Calculated properties

compound	space group	theory	result	experiment
CsGdCdSe₃	Cmcm	vdW-DF-cx	lattice constant a 4.263 Å; lattice constant b 15.757 Å; lattice constant c 11.069 Å	a = 4.278, b = 15.832, c = 11.155 Å (153 K, diffraction, on the paper's own axes)
AgTaO3	R3c	BEEF-vdW	lattice constant a 5.608 Å; lattice constant c 13.932 Å	a = 5.528, c = 13.716 Å (diffraction)
CaFe4Sb12	Im-3	revPBE+D3	lattice constant a 9.024 Å	a = 9.162 Å (filled skutterudite)
rock-salt PbTe	Fm-3m	AM05	lattice constant a 6.467 Å	a = 6.45 Å (286 K)
CePt2	Fd-3m	PBE	lattice constant a 7.767 Å	a = 7.723 Å (C15 Cu2Mg type)
cubic SrF₂	-	BLYP	lattice constant a 5.908 Å	a = 5.8 Å
TiOCl	Pmmn	vdW-DF2	lattice constant a 3.475 Å; lattice constant b 3.824 Å; lattice constant c 8.197 Å	a = 3.365 Å (short in-plane axis, on the paper's own axes)
Ce₃Ga₃Ge₂O₁₀S₃	P6̄2c	PBEsol	lattice constant a 10.063 Å; lattice constant c 7.328 Å	-
TmZn	Pm-3m	revTPSS	lattice constant a 3.463 Å	a = 3.515 Å (CsCl type, X-ray powder diffraction)
BaMn₂Sb₂	I4/mmm	RPBE	lattice constant a 4.451 Å; lattice constant c 14.402 Å	a = 4.397, c = 14.33 Å (tetragonal ThCr2Si2-type, single crystal, 300 K, single-crystal XRD)
CaC₂	I4/mmm	HSE06	lattice constant a 3.878 Å; lattice constant c 6.380 Å	a = 3.87, c = 6.37 Å (C11, CaC2 type, form stable below 480 C)
thiospinel CuV₂S₄	-	r2SCAN+rVV10	lattice constant a 9.822 Å	a = 9.804 Å (spinel)
LuNi	Pnma	PBE	lattice constant a 6.951 Å; lattice constant b 4.064 Å; lattice constant c 5.350 Å	-
Rh₂O₃	R3̄c	HSE06	lattice constant a 5.102 Å; lattice constant c 13.846 Å	a = 5.11, c = 13.83 Å (D5_1 type (corundum))
CdI2-type FeI₂	-	r2SCAN+D4	lattice constant a 4.039 Å; lattice constant c 6.803 Å	a = 4.04, c = 6.74 Å (CdI2 type)
1T-PdTe₂	-	r2SCAN	lattice constant a 4.068 Å; lattice constant c 5.239 Å	a = 4.037, c = 5.132 Å (merenskyite)